First-principles data

## MoSi2-type AlAu2
PBE+SOC results
near-Fermi-level density of states (DOS, window half-width ≈ 0.2 eV): 0.235 states/eV per atom
average electron speed at the Fermi level: 11.45 10⁵ m/s

## Pb2FeNbO6 (P4/mmm, tetragonal), +1.5% isotropic strain within the (100) plane
r2SCAN meta-GGA results
calculated electronic band gap: 0.00 eV
experimental value: unstrained PbFe0.5Nb0.5O3 (perovskite, Cm): band gap 2.55 eV (powder, UV-Vis spectroscopy)

## TaWAl10 (P312), -2.4% uniaxial strain along [11-20]
DFT (PBE) results
remark: doubtful
near-Fermi-level density of states (DOS, window half-width ≈ 0.4 eV): 0.294 states/eV per atom

## Ga4Al3P7 (R3m, rhombohedral), +2% isotropic strain within the (0001) plane
DFT (PBE) results
strain energy: 8.911 meV/atom
average in-plane stress (σxx + σyy)/2 (tensile > 0): 3.421 GPa

## Mg2CdZnS4 (Cm, monoclinic)
DFT-LDA results
average electron effective mass: 0.19 m_e

## AuAl (Pm-3m, cubic)
AM05 results
near-Fermi-level density of states (DOS, window half-width ≈ 0.2 eV): 0.353 states/eV per atom
average electron speed at the Fermi level: 10.62 10⁵ m/s

## TaNbO5 (P21/m, monoclinic), under +2.25% shear between [001] and [010]
DFT (PBEsol) results
mean nearest-neighbour (NN) spacing: 1.886 Å
shortest center-to-vertex distance in the O coordination polyhedron: 1.799 Å
longest O–neighbour distance in the first coordination sphere: 2.193 Å

## NiAlCo (P3m1, trigonal)
SevenNet-0 (machine-learned potential) results
bulk modulus B: 162 GPa